ZnP2 [Pna2_1, orthorhombic] was studied in r²SCAN, where its mean atomic volume equals 20 Å³ per atom. Measurements on ZnP2 (P41212) find a volume of 19.99 Å³/atom (diffraction). Y4OsBr4 [C2/c, monoclinic] was studied in r²SCAN+rVV10, where its mean atomic volume equals 28 Å³ per atom. Within r²SCAN+U+rVV10, MoBr3 [P6_3/mcm, hexagonal] is found to have a mean atomic volume of 30 Å³ per atom. In the lab, MoBr3 (Pmmn) shows a volume of 28.53 Å³/atom (diffraction). CsLiPuSe3 [Cmcm, orthorhombic] was studied in r²SCAN+rVV10, where its mean atomic volume equals 30 Å³ per atom. Within r²SCAN, BaRu2P2 [I4/mmm, tetragonal] is found to have a mean atomic volume of 20 Å³ per atom. BaMo2O4(PO4)2 [P2_1/c, monoclinic] was studied in r²SCAN, where its mean atomic volume equals 14 Å³ per atom. Experimentally, it has a volume of 13.28 Å³/atom (diffraction). PbZr3O8 [I-42m] was studied in r²SCAN, where its mean atomic volume equals 12 Å³ per atom. SrBi3 [Pm-3m, cubic] was studied in r²SCAN+rVV10, where its mean atomic volume equals 32 Å³ per atom. Within r²SCAN+U, Ni3O4 [Cmmm, orthorhombic] is found to have a mean atomic volume of 10 Å³ per atom. SiO2 [Cmc2_1, orthorhombic] was studied in r²SCAN, where its mean atomic volume equals 17 Å³ per atom. Experimentally, it has a volume of 16.90 Å³/atom (150 K, diffraction). CeB4O6(OH)2Cl [Cc, monoclinic] was studied in r²SCAN+U, where its mean atomic volume equals 11 Å³ per atom. As measured, it has a volume of 10.78 Å³/atom (295 K, diffraction). IrP2O7 [P-1, triclinic] was studied in r²SCAN, where its mean atomic volume equals 13 Å³ per atom. LaAl4 [I4/mmm, tetragonal] was studied in r²SCAN, where its mean atomic volume equals 21 Å³ per atom. Within r²SCAN, HgBeS2 [Pna2_1, orthorhombic] is found to have a mean atomic volume of 19 Å³ per atom. Within r²SCAN+rVV10, HgSnSe [P3m1] is found to have a mean atomic volume of 28 Å³ per atom. La3AlTiS7 [P6_3, hexagonal] was studied in r²SCAN, where its mean atomic volume equals 23 Å³ per atom. Within r²SCAN, CuMo3S4 [P-1, triclinic] is found to have a mean atomic volume of 17 Å³ per atom. Ba3Sc2O7 [I4/mmm, tetragonal] was studied in r²SCAN, where its mean atomic volume equals 16 Å³ per atom. Within r²SCAN, Ba2Ti7O16 [R-3] is found to have a mean atomic volume of 11 Å³ per atom. Within r²SCAN, BaGa2O4 [Ama2] is found to have a mean atomic volume of 16 Å³ per atom. Within r²SCAN, Cu9SbAs2S12 [I-42m, tetragonal] is found to have a mean atomic volume of 19 Å³ per atom. Within r²SCAN, SrAl4O7 [Pmn2_1, orthorhombic] is found to have a mean atomic volume of 13 Å³ per atom. In experiments on SrAl4O7 (C2/c), the volume is 13.03 Å³/atom (diffraction). BaGa2Se2S2 [Cccm] was studied in r²SCAN+rVV10, where its mean atomic volume equals 27 Å³ per atom. Within r²SCAN, inverse spinel NiIn2S4 [Imma, orthorhombic] is found to have a mean atomic volume of 21 Å³ per atom.